Cr1 Nb1 S3 Se1, freestanding sheet; HSEsol; net magnetization 0.5 Bohr magnetons per atom
Mg2Cd2SeTe3 [Pmmm], neutral Se vacancy, 32-atom cell, from the pure elements; r²SCAN; E_f 2.7 eV
Ag1 Al1 [R-3m]; PW91; density of states within about 0.2 eV of the Fermi energy 0.294 states/eV per atom
Bi2 Mn1 Te4 [R-3m], freestanding sheet, number of layers: 2; HSE; IP 4.8 eV
O1 Tl2, neutral oxygen vacancy defect (VO) in a sheet, periodic cell with 36 atoms; r2SCAN+D3(BJ)-ATM; IP 3.8 eV
Li2SiO3 [Cmc21], (110) surface, 14.0 Å film; PET-MAD-S 1.6 (machine-learned potential); surface energy σ 1.1 J/m²
Ag2 Y3 [P4/mbm]; GGA-PBE (remark: without LO-TO splitting); highest Γ-point phonon frequency 139 cm^-1
F4 Na1 Y1(11-20) surface [R-3m], 5.7-Å-thick slab; LDA; IP 8.0 eV
C1 N2 Nb4(1 0 0) surface [I4/mmm], 6.6-Å-thick slab; r²SCAN; density of states within about 0.2 eV of the Fermi energy 0.542 states/eV per atom
ThCr2Si2-type LaCo2P2; GGA-PBEsol; density of states within about 0.2 eV of the Fermi energy 0.740 states/eV per atom; degree of spin polarisation around EF 35.77 %; maximum atom-resolved spin moment 0.392 Bohr magnetons [observed: ordered moment = 0.4 μB (tetragonal, for Co)]
Te5 Zr1 [Cmcm], freestanding sheet, number of layers: 3; LDA; E_vac − EF 4.6 eV
Ge2N2O, (110) film, about 9 Å thick, with P for the outermost N; r²SCAN; IP 5.7 eV
Au1 Pd1 [R-3m]; GGA-PBE; average Fermi velocity 5.144 10⁵ m/s
Al1 B4 Si1 Ta6 [C2/m]; LDA; density 12.12 g/cm³; mean nearest-neighbour distance 2.301 Å; a-axis lattice constant 19.14 Å; b 3.199 Å; unit-cell edge length c 5.528 Å; β (conventional cell) 106.6 °
ordered Mg0.5Zn0.5O [R-3m], fluorine at the oxygen position (FO) (next to 3 Mg and 3 Zn), sublattice concentration 1/16; GGA-PBE; a-axis lattice constant 3.058 Å; unit-cell edge length c 30.09 Å; ⟨d⟩ from the doped site to its 6 NNs 2.281 Å; relative change in volume per atom 2.632 %
N2 Nb1 Ti1 [I41/amd]; LDA; density of states within about 0.2 eV of the Fermi energy 0.458 states/eV per atom
N2 Si1 Ti1 [R-3m]; GGA-PBEsol; density of states within about 0.4 eV of the Fermi energy 0.206 states/eV per atom
α-GeTe [R3m], (11-20) surface, 6.2 Å film; r²SCAN; electron affinity χ 4.3 eV [observed: GeTe (R3m): electron affinity = 4.2 eV (2e+20 carriers per cm³, from Al-Al2O3-GeTe junction, tunnelling)]
CsCl-type SmCd [Pm-3m]; GGA-PBEsol; net magnetization 3.0 Bohr magnetons per atom [observed: saturation moment per atom = 0.025 μB (polycrystal, 77 K, magnetization)]
CeO2 [I41/amd], (001) surface, 5.9 Å film; GGA-PBE; mean nearest-neighbour distance 2.224 Å; distance between the top and bottom atomic planes of the slab 3.851 Å; shortest nearest-neighbor distance 2.214 Å
CdZnTeSe [R3m]; r²SCAN (remark: doubtful: it includes the strain energy of another functional's geometry); formation energy referenced to the R3m phases of CdZnTe2 and CdZnSe2 60.68 meV per atom
Fe, slab cut parallel to the (110) plane, thickness of about 14 Å, with substitution of the outermost Fe by Ru; GGA-PBE; density of states within about 0.2 eV of the Fermi energy 1.081 states/eV per atom; degree of spin polarisation around EF 20.69 %; maximum atom-resolved spin moment 2.343 Bohr magnetons
Nb2W5 [C2/m]; GGA-PBEsol; density of states within about 0.2 eV of the Fermi energy 0.422 states/eV per atom
Al1 Ga2 In2 P5 [Cm]; PBE+D3; electron effective mass m* 0.10 m_0